compound	symmetry	method	worst-case Pourbaix instability ΔG_pbx normalised per manganese atom (pH = 14, E = 0.6 to 1.5 V) [eV]
calcium manganese oxide (Ca2Mn3O8)	C2/m	derived from a Pourbaix diagram (r²SCAN+rVV10, with tabulated energies of ions and oxides)	0.52
YMn2O5(OH)	Cm	derived from a Pourbaix diagram (r²SCAN+rVV10, with tabulated energies of ions and oxides)	0.54